- cubic scandium mononitride, same cell size and shape as HfN: DFT (PBEsol) (remark: without LO-TO splitting) top optical phonon 293 cm⁻¹ [lab value: ScN (Fm-3m): highest zone-centre phonon 340.7 cm⁻¹ (film, spectroscopic ellipsometry)]
- MgCuZnO3 (P3m1): MACE-MPA-0 (machine-learned potential) energy of formation -1.6 eV per atom
- bismuth niobate (Cmmm, No. 65), pressure: 12 GPa: DFT (PBEsol) lattice constant a 7.035 Å, lattice constant b 7.051 Å, lattice constant c 3.167 Å, density 7.736 g/cm³, mean distance to the nearest neighbour 2.001 Å, shortest distance from O to its first shell of neighbours 1.903 Å [lab value: BiNbO4 (phase not stated) at ambient pressure: density 7.297 g/cm³ (from XRD lattice parameters)]
- BaSrZr₂O₆ (Pmm2, No. 25): DFT-LDA (remark: without LO-TO splitting) top optical phonon 811 cm⁻¹
- V₂NbTa₂C₅ (Immm, No. 71): DFT (PBE) density of states within about 0.2 eV of the Fermi level 0.463 states/eV per atom
- orthorhombic barium titanium oxide, ε_biax = -2.4% in the (100) plane: GW (G0W0@PBEsol) calculated smallest direct gap 4.047 eV [lab value: unstrained BaTiO3 (P4mm): smallest direct gap 3.05 eV (298 K, optical absorption)]
- AlCu (P4/mmm), +2% biaxial strain in the (110) plane, other dimensions held: DFT (PBEsol) calculated band gap 0.0 eV [lab value: unstrained AlCu (body-centered orthorhombic): band gap 0 eV (metallic, no gap)]
- Zr₂NbN₃ (P3̄m1, No. 164): DFT (PBEsol) density of states within about 0.2 eV of the Fermi level 0.359 states/eV per atom
- HfSSe (C2/m, No. 12): PBE+D3(BJ) hole mass (harmonic mean over directions) 0.278 m_e
- Co₃Si (P6₃/mmc, No. 194), spin-paired calculation: DFT (PBEsol) volume 10 Å³ per atom
- YSc₂Al₂N₅ (R3m, No. 160): MACE-MPA-0 (machine-learned potential) energy of formation -1.5 eV per atom
- MgZn2O3 (P3m1), +1.5% biaxial strain in the (10-10) plane: DFT (PBEsol) lattice constant c 15.75 Å, density 4.674 g/cm³, mean distance to the nearest neighbour 1.980 Å, shortest distance from Zn to its first shell of neighbours 1.983 Å, longest distance from Zn to its first shell of neighbours 1.996 Å, strain normal to the (10-10) plane -1.612 %